Calculations on orthorhombic Na2LiSbSe3 [Pna2_1] with r2SCAN+rVV10 yield a calculated energy gap of 2.4 eV.
Calculations on orthorhombic KHCO2 [Cmcm] with HSE06 yield a calculated energy gap of 6.1 eV.
With HSE06, we obtain for orthorhombic Al3PS3 [Pmm2] a calculated energy gap of 2.6 eV.
With HSE06+D3, we obtain for monoclinic BiInSe3 [P2_1/m] a calculated energy gap of 0.8 eV. Experiment gives BiInSe3 (alloy, R-3m) a band gap of 0.85 eV (film, optical).
Calculations on tetragonal Mg2NF [I4_1/amd] with HSE06 yield a calculated energy gap of 3.6 eV.
With r2SCAN+rVV10, we obtain for trigonal Cs2HgCdBr6 [P-3m1] a calculated energy gap of 2.3 eV.
With r2SCAN, we obtain for γ-MnO2 [C2/m] a calculated energy gap of 0.8 eV. When MnO2 (phase not stated) is measured, the band gap is 0.25 eV.
Calculations on tetragonal Na5LaW4O16 [I4_1/a] with HSE06 yield a calculated energy gap of 5.8 eV.
Calculations on tetragonal NaInTe2 [I-42d] with DD-RSH-CAM with spin-orbit coupling yield a calculated energy gap of 2.5 eV.
With r2SCANh, we obtain for rhombohedral CuCrF6 [R-3] a calculated energy gap of 1.5 eV.
With an optimally tuned hybrid with spin-orbit coupling, we obtain for rocksalt RbF a calculated energy gap of 10.7 eV. In experiments on RbF (Fm-3m), the band gap is 10.3 eV (NaCl structure).
With HSE06, we obtain for Mg3Al2O6 [C2/m] a calculated energy gap of 7.0 eV.